Simulation summary

PBE run on intermetallic Ag5CuIn2 in Pmm2, No. 25, +3.6% shear strain between [100] and [001] finished: D(E) averaged from about 0.2 eV below to about 0.2 eV above E_F = 0.337 states/eV per atom, strain energy = 1.992 meV atom⁻¹, shear stress = 0.884 GPa
PBE run on TiSeTe, sheet, on the lattice of MoSeTe finished: D(E) averaged from about 0.2 eV below to about 0.2 eV above E_F = 0.765 states/eV per atom
PBE run on intermetallic TaMoIr3Co3 in Amm2, No. 38 finished: D(E) averaged from about 0.2 eV below to about 0.2 eV above E_F = 0.715 states/eV per atom
r2SCAN run on InGaSb2 (indium gallium antimonide) in R-3m, No. 166 finished: D(E) averaged from about 0.2 eV below to about 0.2 eV above E_F = 0.555 states/eV per atom, average Fermi velocity = 9.113 10⁵ m/s
PBEsol run on MnFeB2 (manganese iron boride) in P21/m, No. 11, +1% biaxial strain in the (001) plane, other dimensions held finished: D(E) averaged from about 0.2 eV below to about 0.2 eV above E_F = 0.516 states/eV per atom, spin polarisation near the Fermi level = -55.93 %, highest spin moment of any atom = 1.695 μ_B, strain energy = 3.481 meV atom⁻¹, average in-plane stress (σ_xx + σ_yy)/2 (tensile > 0) = 7.013 GPa
PBEsol run on Li2VSe2 (lithium vanadium selenide) in P-4m2, No. 115, +6.75% shear strain between [001] and [100] finished: D(E) averaged from about 0.2 eV below to about 0.2 eV above E_F = 0.457 states/eV per atom, spin polarisation near the Fermi level = 94.11 %, highest spin moment of any atom = 2.481 μ_B, strain energy = 1.923 meV atom⁻¹, shear stress = 0.446 GPa
PBE run on YTe in Fm-3m, on the lattice of LaTe finished: D(E) averaged from about 0.2 eV below to about 0.2 eV above E_F = 0.740 states/eV per atom
PBE run on NiAs-type titanium monotelluride in P63/mmc, No. 194 finished: D(E) averaged from about 0.2 eV below to about 0.2 eV above E_F = 0.746 states/eV per atom
r2SCAN run on HfTiV2Si4 (hafnium titanium vanadium silicide) in Pmmm, No. 47 finished: D(E) averaged from about 0.2 eV below to about 0.2 eV above E_F = 0.520 states/eV per atom
PBEsol run on InMnO3 (indium manganese oxide) in P63/mmc, No. 194, -1.6% biaxial strain in the (0001) plane (remark: not the ground state) finished: D(E) averaged from about 0.2 eV below to about 0.2 eV above E_F = 0.154 states/eV per atom, spin polarisation near the Fermi level = -24.98 %, highest spin moment of any atom = 3.303 μ_B, strain energy = 6.299 meV atom⁻¹, average in-plane stress (σ_xx + σ_yy)/2 (tensile > 0) = -5.399 GPa; vs expt.: unstrained InMnO3 (hexagonal manganite, P63cm): ordered moment = 3.25 μB (for Mn, 1.5 K, neutron powder diffraction)
vdW-DF-cx run on B2 TiOs finished: D(E) averaged from about 0.2 eV below to about 0.2 eV above E_F = 0.191 states/eV per atom, average Fermi velocity = 7.800 10⁵ m/s
PBEsol run on vanadium ditelluride, freestanding sheet (remark: doubtful) finished: D(E) averaged from about 0.2 eV below to about 0.2 eV above E_F = 0.744 states/eV per atom, highest spin moment of any atom = 0.424 μ_B
PBEsol run on YNi2Si2 (yttrium nickel silicide) in I4/mmm, No. 139, +0.75% biaxial strain in the (001) plane finished: D(E) averaged from about 0.2 eV below to about 0.2 eV above E_F = 0.590 states/eV per atom, strain energy = 1.135 meV atom⁻¹, average in-plane stress (σ_xx + σ_yy)/2 (tensile > 0) = 1.718 GPa
r2SCAN run on C3 Ge1 Si3 Sn1 in Cm, No. 8, +1% biaxial strain in the (100) plane, other dimensions held finished: D(E) averaged from about 0.2 eV below to about 0.2 eV above E_F = 0.073 states/eV per atom, strain energy = 3.169 meV atom⁻¹, average in-plane stress (σ_xx + σ_yy)/2 (tensile > 0) = 3.718 GPa
LDA run on B1 N2 Sb1 in Pmmn, No. 59 finished: D(E) averaged from about 0.2 eV below to about 0.2 eV above E_F = 0.260 states/eV per atom
PBE run on body-centered cubic vanadium finished: D(E) averaged from about 0.2 eV below to about 0.2 eV above E_F = 1.796 states/eV per atom, average Fermi velocity = 3.900 10⁵ m/s, isotropically averaged Drude plasma energy = 8.084 eV, bulk resistivity × MFP, directional mean = 3.490 10⁻¹⁶ Ω m²; vs expt.: plasma energy = 4.9 eV (295 K, Drude fit)